Simulation summary

Formula & Symmetry & System & Functional & Remark & Result & observed \\
\hline
triclinic C$_{8}$H$_{7}$ClO$_{2}$Ru & No. 2 & +2% (001) biaxial strain & rVV10 & doubtful: the cell isn't fully relaxed & electron effective mass 2.89 m_e & - \\
α-SnSe & - & under uniaxial strain of +1.5% in the [001] direction, other dimensions fixed & r2SCANh & - & calculated smallest direct gap 1.632 eV & unstrained SnSe (orthorhombic layered Pmcn, Pnma): smallest direct gap 1.05 eV (300 K, polarised white-light reflection/transmission) \\
rhombohedral Al$_{2}$Au$_{2}$C$_{3}$ & No. 160 & - & revTPSS & doubtful: it includes the strain energy of another functional's geometry & formation energy 0.80 eV/atom & - \\
orthorhombic CuO$_{2}$F & No. 20 & -1% (001) biaxial strain & rev-vdW-DF2 & - & density of states within about 0.2 eV of the Fermi level 0.178 states/eV per atom; energy relative to the unstrained cell 1.144 meV/atom; mean in-plane stress, positive in tension -1.239 GPa & - \\
CNAS (Ca$_{3}$Al$_{3}$Si$_{2}$NbO$_{14}$) & - & - & GGA-PBEsol & - & calculated smallest direct gap 4.000 eV & - \\
orthorhombic Co$_{2}$B & No. 62 & - & GGA-PBEsol & - & volume 8.5 Å³/atom & Co2B (I4/mcm): volume 8.85 Å³/atom (diffraction) \\
rhombohedral Pb$_{2}$SbTaO$_{6}$ & No. 148 & pressurized to 6 GPa & PET-OMAD-S (machine-learned potential) & - & lowest optical phonon at the zone centre (negative if imaginary) -83.96 cm⁻¹ & - \\
NaGaSb & C2/m & - & TM & doubtful: it includes the strain energy of another functional's geometry & formation energy -0.23 eV/atom & - \\
SnO & Cmce & at 4 GPa & HSE06+D3 & - & calculated band gap 1.66 eV & SnO (P4/nmm) at ambient pressure: band gap 0.7 eV (indirect, approximate) \\
monoclinic TiZrBaO$_{5}$ & No. 15 & - & r²SCAN & - & onset of strong absorption (10 per μm) 4.619 eV; reflectance at 589 nm 12.47 %; refractive index at 589 nm 2.092; extinction coefficient at 589 nm 0.000; refractive index at 193 nm 2.387; extinction coefficient at 193 nm 0.978 & - \\
NbIrCuAl & P42/mmc & - & PET-OMAD-S (machine-learned potential) & - & energy relative to the F-43m order 92.67 meV/atom & - \\
trigonal Al$_{2}$B$_{6}$N$_{5}$P$_{3}$ & No. 156 & -1% axial strain in the [1$\bar{1}$00] direction & r²SCAN & - & lattice constant a 2.933 Å; lattice constant c 19.73 Å; density 3.163 g/cm³; mean distance to the nearest neighbour 1.702 Å; shortest distance from B to its first shell of neighbours 1.556 Å; longest distance from B to its first shell of neighbours 1.967 Å & - \\